DFT results

We ran DFT (PBEsol) on ordered Zr0.5Ti0.5Si2 (space group No. 22) and found that its V/N is 15.1 Å3/atom.
When As4 In6 P1 Sb1 (space group No. 156) is calculated with DFT (PBE), the V/N is 30.1 Å3/atom.
We ran r2SCAN meta-GGA on CrTaN2 (space group P4/mmm) and found that its V/N is 10.1 Å3/atom.
When NbCr3O8 (niobium chromium oxide) (space group No. 6) is calculated with DFT (PBE), the V/N is 11.4 Å3/atom.
When TiTaC2 (titanium tantalum carbide) (space group No. 59) (ε_[100] = +1.6%, uniaxial) is calculated with DFT (PBEsol), the V/N is 10.5 Å3/atom.
We ran PBE+D3(BJ) on Se3 Sn2 Te3 V1 (space group No. 156) and found that its V/N is 25.6 Å3/atom.
We ran PBE+D3(BJ) on Nb1 Se6 Te2 W3 (space group No. 6) (ε_[010] = -0.8%, uniaxial) and found that its V/N is 21.1 Å3/atom.
We ran CHGNet 0.3.0 (machine-learned potential) on ScTaV2Re2 (space group Imm2) and found that its V/N is 16.3 Å3/atom.
We ran WC on B2 RuZr (space group Pm-3m) and found that its V/N is 17.0 Å3/atom. In the lab, RuZr (Pm-3m) shows a volume of 17.21 Å³/atom (diffraction).
We ran DFT (PBE) on Ca2ZrRuO6 (calcium zirconium ruthenium oxide) (space group No. 12) and found that its V/N is 12.5 Å3/atom.
When B20 nickel monosilicide (space group No. 198) (ε_[110] = +4.5%, uniaxial) is calculated with PET-OMat-S (machine-learned potential), the V/N is 11.5 Å3/atom. In experiments on unstrained NiSi (Pnma), the volume is 12.10 Å³/atom (diffraction).
We ran PBE+D3(BJ) on body-centered tetragonal indium metal (biaxially strained by +3.6% in the (001) plane) and found that its V/N is 26.7 Å3/atom. Experiment gives unstrained In (I4/mmm) a volume of 26.02 Å³/atom (diffraction).